Calculated properties

According to hybrid DFT (HSE06), ZrBi₂CaO₆ (R3, no. 146) (at a pressure of 6 GPa) has a calculated Eg^dir of 4.338 eV.

At the hybrid DFT (HSE06) level, ordered In₀.₇₅Al₀.₂₅As (Pm, no. 6) shows a calculated Eg^dir of 0.947 eV.

At the DFT (PBEsol) level, BeO (I4/m) shows a cell volume per atom of 8.0 Å³ per atom. Measurements on BeO (P63mc) find a volume of 6.90 Å³/atom (diffraction).

At the SevenNet-l3i5 (machine-learned potential) level, Ni₂Sc₂Si (Immm, no. 71) shows a cell volume per atom of 15.5 Å³ per atom.

According to revTPSS, Pb₂RuBaO₆ (R-3, no. 148) has a D(E) averaged from about 0.2 eV below to about 0.2 eV above EF of 0.290 states/eV per atom, a degree of spin polarisation around EF of 70.53 % and a largest single-site spin moment (m_max) of 1.348 Bohr magnetons.

According to DFT (r2SCAN), ordered Ag₃AuTe₀.₅Se₁.₅ (R3, no. 146) has a calculated band gap of 0.33 eV.

At the DFT (PBEsol) level, ordered Ba₀.₅Sr₀.₅YSe₃ (Cm, no. 8) (remark: without LO-TO splitting) shows a top zone-centre optical mode of 221 1/cm.

At the DFT (r2SCAN) level, In₂ScYN₄ (R3m, no. 160) (-1% strain applied along the [0001] axis) shows a cell volume per atom of 12.8 Å³ per atom.

According to DFT (r2SCAN), SnMg₄Te₅ (I4/mmm, no. 139) (remark: without LO-TO splitting) has a top zone-centre optical mode of 218 1/cm.

At the DFT (r2SCAN) level, Ni₅Fe (P4/mmm, no. 123) (remark: without LO-TO splitting) shows a top zone-centre optical mode of 295 1/cm.

According to HSEsol, AlCu (P6/mmm) (-1.2% uniaxial strain along [1-100]) has a cell volume per atom of 14.7 Å³ per atom. Experiment gives unstrained AlCu (C2/m) a volume of 14.03 Å³/atom (diffraction).

According to r2SCAN+rVV10, Ag2RuBr6 (R-3) has a unit-cell parameter a of 6.834 angstrom, a lattice parameter c of 17.34 angstrom, a volumetric mass density of 5.657 g/cm^3 and a ⟨dNN⟩ of 2.559 angstrom.

According to r2SCAN+rVV10, InScS₂ (R3m, no. 160) has a mh* (harmonic average over directions) of 0.302 m0.

At the DFT (r2SCAN) level, scheelite-type WCaO₄ shows a calculated band gap of 4.60 eV.

According to vdW-DF3-opt2, HfSnO (P3m1) has a cell volume per atom of 20.5 Å³ per atom.

According to DFT (r2SCAN), LaMo2Ge2C (P4/mmm) has a lowest zone-centre optic mode frequency (negative when imaginary) of 119.5 1/cm.

According to hybrid DFT (HSE06), Al3Ru2 (P-3m1) (remark: without LO-TO splitting) has a top zone-centre optical mode of 370 1/cm.

According to PBEsol+U+D3(BJ)-ATM, Zn₂BeTe₃ (P3m1, no. 156) (at a pressure of 1 GPa) (remark: without LO-TO splitting) has a top zone-centre optical mode of 491 1/cm.

At the DFT (PBEsol) level, ferroelectric NbLiO₃ shows a unit-cell parameter a of 5.133 angstrom, a lattice parameter c of 13.81 angstrom, a volumetric mass density of 4.673 g/cm^3, a ⟨dNN⟩ of 1.917 angstrom and an average distance from Nb to its 6 nearest neighbors of 1.997 angstrom. Experimentally, it has a = 5.15, c = 13.863 Å (ferroelectric, single crystal, 298 K) and a density of 4700 kg/m³, or 4.7 g/cm³ (single crystal, trigonal 3m).

At the evGW0@PBEsol level, PbIrNb (F-43m, no. 216) shows a calculated band gap of 1.04 eV.

According to HSE12, NaLi2As (Fm-3m) has a calculated Eg^dir of 2.744 eV.

According to Stillinger-Weber (force field), Cd₅ZnS₄Te₂ (P1, no. 1) has a shear modulus (VRH average) of 31.95 GPa, a modulus of elasticity (Hill average) of 81.11 GPa, a frequency of the highest optical mode at Γ in the computed cell of 411.4 1/cm, an alloy formation enthalpy from the Imm2 parent compounds Zn₃S₂Te and Cd₃S₂Te of 9.449 meV/atom, a Poisson's ratio (Voigt–Reuss–Hill average) of 0.269 and a polycrystalline longitudinal sound velocity of 4.391 km s⁻¹.

According to DFT (PBEsol), CdZn4Se2Te3 (R3m) (+2% uniaxial strain along [1-100]) has an energy difference ΔE with respect to the unstrained lattice of 1.987 meV/atom and an axial stress under uniaxial loading (tensile positive) of 1.196 GPa.

At the DFT (r2SCAN) level, Zn₃Co₆Si₂Ge (Cmmm, no. 65) shows a unit-cell parameter a of 3.912 angstrom, a cell length b of 11.76 angstrom, a lattice parameter c of 5.750 angstrom, a volumetric mass density of 8.521 g/cm^3, a ⟨dNN⟩ of 2.373 angstrom and a shortest bond length from Co to its first coordination sphere of 2.320 angstrom.

According to DFT (PBEsol), LuSbO4 (Cmmm) (remark: doubtful) has a mh* (harmonic average over directions) of 1.158 m0.

At the DFT (r2SCAN) level, SiN2 (Pa-3) (-2.4% biaxial strain in the (001) plane) shows a low-frequency dielectric constant of 10.2.

According to DFT (PBEsol), Ga5N2As3 (R3m) (at 9 GPa) has a lowest zone-centre optic mode frequency (negative when imaginary) of 35.44 1/cm.

At the HSE06+D3(BJ) level, N (C2/c, no. 15) (at a pressure of 2 GPa) shows a cell volume per atom of 16.3 Å³ per atom.

At the hybrid DFT (HSE06) level, MgAl2Ge2 (P-3m1) shows a calculated band gap of 0.00 eV.

According to DFT (r2SCAN), Bi₃Mg₄K (P4/mmm, no. 123) has a mh* (harmonic average over directions) of 0.383 m0.

According to PET-MAD-S 1.6 (machine-learned potential), WPbO₄ (Cmcm, no. 63) has a lowest zone-centre optic mode frequency (negative when imaginary) of -247.5 1/cm.

At the PET-OMAD-S (machine-learned potential) level, La2PtZn (Amm2) (remark: doubtful: it relaxed to a cell whose proportions differ from the given one's by over 8%) shows a formation energy per atom of -0.76 eV atom⁻¹.